hybrid DFT (HSE06) gives InGe3Te (P3m1, no. 156) a calculated band gap of 0.19 eV. r²SCAN+rVV10 gives Y5Ge2Te2 (Cmce, no. 64) (remark: the magnetic order is undecided) a largest atomic moment of 0.09 μB, a magnetisation of 0.03 T and a size of the spin polarisation at Fermi level of 5 %. optB86b-vdW gives PbC2NH8I2Br (P1, no. 1) an energy of formation of -0.37 eV per atom. DFT (r2SCAN) gives Rb3ReO5 (P21) a calculated band gap of 3.02 eV. r²SCAN, from the optical spectrum gives MgCuS2 (R3m, no. 160) a plasma energy of the free electrons of 3.09 eV. r²SCANh predicts that CdP2 (Pna21) has a calculated least direct gap of 2.42 eV, a density of 4.14 g/cm³ and an energy above competing phases of -47 meV/atom. When CdP2 (Pna21) is measured, the density is 4.19 g/cm³ (α, single crystal, directly measured density). When CdP2 (P43212) is measured, the band gap is 2.02 eV (single crystal, 293 K). DFT (r2SCAN) gives YTbSe2 (R-3m, no. 166) (remark: 4f moments left out) a net moment of 0.00 μB per atom. DFT (r2SCAN) gives SrBa2C6F5 (P-6m2, no. 187) a volume of 13.2 Å³ per atom. r²SCAN+D4 gives lithium iodide (P4/nmm, no. 129) a volume of 31.8 Å³ per atom. As measured, LiI (Fm-3m) has a volume of 27.00 Å³/atom (diffraction). the Boltzmann equation for a metal (r²SCAN, scaled by Ziman's formula, with PBEsol's spin-orbit correction) gives Bi3CuTi5 (P63/mcm, no. 193) a phonon-limited resistivity at 77 K by Ziman's formula in r2SCAN, with any correction for spin-orbit coupling of 10.06 μΩ cm. AMSET without the carriers' screening of phonons (r²SCAN's bands fitted to HSE06's, with spin-orbit coupling) gives rutile zinc fluoride (temperature: 900, bands: hse06, carriers: holes, doping: 19) a mobility of holes at 900 K by AMSET of 0.0 cm²/(V s), a mobility of holes at 900 K by AMSET along the second-best axis of 0.0 cm²/(V s), a share of polar phonons in the pure crystal's scattering of holes at 900 K of 94 %, a rate at which polar phonons scatter holes in the pure crystal at 900 K of 2159.9 per ps, a mobility with 10¹⁹ holes per cm³ at 900 K by AMSET of 0.0 cm²/(V s) and a conductivity with 10¹⁹ holes per cm³ at 900 K by AMSET of 0.00 S/cm. r²SCAN+rVV10 predicts that mercury indium sulfide thiospinel has a density of 5.74 g/cm³, an energy above competing phases of -32 meV/atom and a cohesive energy of 3.26 eV/atom. In the lab, it shows a density of 5.815 g/cm³ (spinel, calculated from lattice parameter, X-ray density). DFT (r2SCAN) predicts that B-vanadium pentoxide (temperature: 900, carriers: electrons, doping: 19) has a ratio of the best axis's peak power factor with electrons at 900 K by AMSET to the worst axis's at that doping of 10.5, a peak figure of merit with electrons at 900 K for an assumed lattice of 0.53, an electrons' deformation potential of 1.0 eV and an electronic permittivity, as AMSET was given it of 8.1. hybrid DFT (HSE06) gives Al2NiDy2Ca4O11 (Immm, no. 71) (remark: 4f levels left out) a calculated band gap of 4.25 eV. r²SCAN+rVV10 predicts that SnAu2 (P-3m1, no. 164) has a spin polarisation of the current, negative for the minority spin of 0.00 %, a root-mean-square Fermi velocity of 13.69 10⁵ m/s, a lowest plasma frequency of any direction of 8.34 eV, a resistivity times mean free path of 9.2 10⁻¹⁶ Ω m², a resistivity times mean free path, along the best axis of 8.9 10⁻¹⁶ Ω m² and a resistivity times mean free path, along the worst axis of 9.9 10⁻¹⁶ Ω m². hybrid DFT (HSE06) predicts that indium sulfide bromide (Pmmn, no. 59) has a volume of 30.6 Å³ per atom. GW (G₀W₀@r²SCAN) predicts that GeSi2H4 (P21/c, no. 14) (start: r²SCAN) has a calculated band gap of 3.17 eV. r²SCAN+U gives Mn7FeO18N (P1, no. 1) a shear modulus of 54 GPa and a Young's modulus of 144 GPa. r²SCAN+U gives CrCoMgO4 (Imma, no. 74) a volume of 9.9 Å³ per atom. DFT (r2SCAN) predicts that V2O (P42/mnm, no. 136) (no spin) has a volume of 10.7 Å³ per atom. DFT (PBEsol) gives CuBe (P4/nmm) a density of 6.33 g/cm³, an energy above competing phases of 72 meV/atom and a states at Fermi level of 0.25 per eV per atom. DFT (r2SCAN) predicts that Ra4Hg2SnBi (P4/mmm) has a logarithmic mean energy of the phonons that couple in r2SCAN of 5.1 meV, a London penetration depth without defects in r2SCAN of 85 nm, a coherence length without defects in r2SCAN of 1732 nm and a product of λ and the phonons' mean square energy in r2SCAN of 16 meV². r²SCAN+rVV10 predicts that GaNaTe2 (I4/mcm, no. 140) has a calculated least direct gap of 0.63 eV. r²SCAN0, of the electrons alone, at long wavelengths predicts that Y3ScO6 (R-3) has a birefringence of 0.018 and a refractive index of 1.869. Boltzmann equation in r²SCAN predicts that Gd3ScO6 (Cmc21) (remark: without scattering by spins) has a ratio of the best direction's lattice thermal conductivity to the worst's at 300 K by the Boltzmann equation in r2SCAN of 1.46, a lattice thermal conductivity in its worst direction at 300 K by the Boltzmann equation in r2SCAN of 3.42 W/(m K) and a mean lattice thermal conductivity at 300 K by the Boltzmann equation in r2SCAN of 3.99 W/(m K). B3LYP gives LiAlC2N4 (I-42d, no. 122) an energy of formation of -0.63 eV per atom. Boltzmann equation in r²SCAN+U gives V2ThCaO8 (I-4, no. 82) (temperature: 300) a mean lattice thermal conductivity in r2SCAN+U at 300 K of 2.32 W/(m K), a lattice thermal conductivity in its worst direction at 300 K by the Boltzmann equation in r2SCAN+U of 2.09 W/(m K) and a mean width of the phonons, as a share of their frequency, in r2SCAN+U at 300 K of 2.2 %. r²SCAN0 gives Na6Tb8O18 (P21/c, no. 14) (remark: 4f levels left out) a calculated band gap of 6.05 eV. r²SCAN+rVV10 gives PdBa3Si5 (P-62m, no. 189) a bulk modulus of 64 GPa. DFT (r2SCAN) gives PtNiO3 (010) (P21/c, no. 14) a surface energy of 1.67 J/m². HSEsol gives AlBe2LiS4 (Pc, no. 7) a net moment of 0.00 μB per atom. DFT (r2SCAN) gives NiCo2 (Pnma, no. 62) a density of 9.18 g/cm³, an energy above competing phases of 22 meV/atom, a cohesive energy of 4.67 eV/atom and a states at Fermi level of 0.83 per eV per atom.